{"compound": "SnIn2Au", "space_group": "P-6m2", "system": "using the AuAg2Sn cell parameters", "method": "r2SCAN+SOC", "N(E) within ~0.2 eV of EF [states/eV per atom]": 0.346}
{"compound": "OsSi", "space_group": "Pm-3m", "method": "DFT (PBEsol)", "average volume per atom [Å³ per atom]": 12.7, "experiment": "OsSi (P213): volume = 13.22 Å³/atom (diffraction)"}
{"compound": "Al2PtRh", "space_group": "P4/mmm", "method": "DFT (PBEsol)", "C44 [GPa]": 100.0, "directionally averaged bare plasma frequency [eV]": 6.326, "intraband plasma energy for polarisation parallel to the basal plane [eV]": 7.122, "c-axis unscreened plasma energy [eV]": 4.316, "ρ × λ (directional average) [10⁻¹⁶ Ω m²]": 9.853, "product of resistivity and electron mean free path in the ab plane [10⁻¹⁶ Ω m²]": 7.571}
{"compound": "Al5WTaTi", "space_group": "P4/mmm", "method": "DFT (PBEsol)", "lowest ω_opt(Γ) (< 0 if imaginary) [cm^-1]": 119.5}